Computed values

Task: estimate the RPBE result for vacancy-ordered double perovskite Cs₂PbCl₆.
Answer: computed bandgap energy 1.08 eV

Q: What does DFT-HSE06 give for Sr₂TiSnO₆ (I4/m) (at 2.5 GPa)?
A: The computed bandgap energy is 4.85 eV.

Task: estimate the DFT-PBEsol result for SnGe (P2/c).
Answer: computed bandgap energy 0.00 eV

Q: What does DFT (LDA) give for GaMgInO₄ (R3m) (at 7.5 GPa)?
A: The computed bandgap energy is 2.21 eV.

Q: What does DFT-PBEsol give for AgGaSeTe (Cc) (-2.4% biaxial strain in the (001) plane)?
A: The computed bandgap energy is 0.28 eV.

Q: What does PBEsol+SOC give for Mg₂Si (Fm3̄m) (remark: doubtful: the gap is so narrow that the bands may be crossed or inverted)?
A: The computed bandgap energy is 0.11 eV.
When Mg2Si (Fm-3m) is measured, the band gap is 0.78 eV (optical indirect gap).

Task: estimate the DFT-PBEsol result for NaWO₂ (R3̄m).
Answer: computed bandgap energy 0.00 eV

Task: estimate the HSEsol result for Ba₂TiPbO₆ (Amm2).
Answer: computed bandgap energy 1.74 eV

Task: estimate the PBE0 result for ScInGa₂O₆ (R3) (+1.5% biaxial strain in the (0001) plane).
Answer: computed bandgap energy 4.98 eV

Task: estimate the PBE0@PBE result for ordered Sn₀.₅Ge₀.₅S (Pmc2₁).
Answer: computed bandgap energy 1.89 eV

Task: estimate the DFT-r2SCAN result for CrNbS₄ (Cmmm) (spins alternating (110) planes).
Answer: computed bandgap energy 0.00 eV

Task: estimate the DFT-HSE06 result for ordered GeS₀.₅Se₀.₂₅Te₀.₂₅ (Pm) (Pm order with 44% unlike pairs).
Answer: computed bandgap energy 0.56 eV